{"formula": "Ba4 O10 Zr3", "sg": "I4/mmm", "xc": "r2SCAN+rVV10", "calculated band gap [eV]": 3.72}
{"formula": "C2 Sc1 Zr1", "sg": "R-3m", "case": "(10-14) facet", "xc": "r2SCAN", "adsorption energy of whole H2O in r2SCAN [eV]": -0.70}
{"formula": "Cu2 Ge1 S2 Te1", "sg": "Cc", "xc": "r2SCAN", "net magnetic moment [μB/atom]": 0.00}
{"formula": "Cd3 Hg2 S4 Se1", "sg": "I-4m2", "xc": "r2SCAN+rVV10", "bulk modulus [GPa]": 59}
{"formula": "nickel orthosilicate", "sg": "Pnma", "lab value": "ordered moment = 2.08 μB (for Ni, 2 K, neutron powder diffraction)", "xc": "r2SCAN+U+rVV10", "largest atomic moment [μB]": 1.72, "magnetisation [T]": 0.00, "lead of parallel spins over the best other order [meV per magnetic atom]": -5}
{"formula": "Al1 Cu1 Hg2 Se4", "sg": "I-4", "xc": "HSE06", "calculated band gap [eV]": 0.86}
{"formula": "Ba1 Cl6 Rb2", "sg": "P-1", "xc": "r2SCAN+rVV10", "shear modulus [GPa]": 8, "Young's modulus [GPa]": 22}
{"formula": "cesium germanium iodide", "sg": "R3m", "lab value": "band gap = 1.74 eV (300 K, band-edge photoluminescence peak)", "xc": "r2SCAN+rVV10", "calculated band gap [eV]": 0.83}
{"formula": "Ba3MgSi2O8", "sg": "C2/c", "case": "(001) surface", "xc": "r2SCAN", "remark": "may be polar", "surface energy [J/m2]": 1.91}
{"formula": "Cu1 Ge2 Hf2", "sg": "C2/m", "xc": "r2SCAN", "bulk modulus [GPa]": 149}
{"formula": "SrCa7Zn8O16", "sg": "Cm", "case": "(10-1) surface", "xc": "r2SCAN", "surface energy [J/m2]": 1.03}
{"formula": "Sm3ScO6", "sg": "R-3", "xc": "r2SCAN", "remark": "4f moments left out", "net magnetic moment [μB/atom]": 0.00}